C22H14N2 [P21/c, monoclinic], 1 GPa by PBEsol+D3 -> volume 8.2 Å³/atom [measured: C22H14N2 (P21/c) at ambient pressure: volume = 9.59 Å³/atom (293 K, diffraction)]
α-cesium perrhenate [I41/amd, tetragonal] by mBJ -> electron effective mass 4.55 m_e
BaBiF6 [R-3m, rhombohedral], 2 GPa by M11-L -> density of states within about 0.2 eV of the Fermi level 0.481 states/eV per atom
SnH2F2 [C2/c, monoclinic] by r²SCAN+D3(BJ) -> formation energy -1.27 eV/atom
Al4BP5 [R3m, rhombohedral] by vdW-DF2 -> electron effective mass 0.19 m_e
MnCoPt6Ni6 [Cm] by r²SCAN -> magnetic moment 0.86 μB/atom
GaAl4B3N8 [P3m1, trigonal] by HSE06+D3(BJ) -> theoretical smallest direct gap 2.558 eV
Pb3Fe2O4Cl2 [I4/mmm, tetragonal] by r²SCAN+rVV10 -> magnetic moment 0.72 μB/atom
Ti3MoCo2Si3 [Amm2, orthorhombic], (001) plane strained biaxially by -1% by r²SCAN -> density of states within about 0.2 eV of the Fermi level 0.527 states/eV per atom, energy relative to the unstrained cell 3.044 meV/atom, mean in-plane stress, positive in tension -3.711 GPa
B2 IrAl, 16 GPa by PBEsol -> volume 12.6 Å³/atom
Li2CdSiSe2Te2 [Fmm2] by PBEsol -> shear modulus (Hill average) 12.26 GPa, Young's modulus (Hill average) 32.71 GPa, Poisson's ratio (Hill average) 0.334, longitudinal speed of sound in a polycrystal 3.322 km/s, transverse speed of sound in a polycrystal 1.659 km/s
1:2 ordered perovskite barium nickel niobate, uniaxial strain ε = -1.5% along [11-20] by r²SCAN -> theoretical band gap 2.82 eV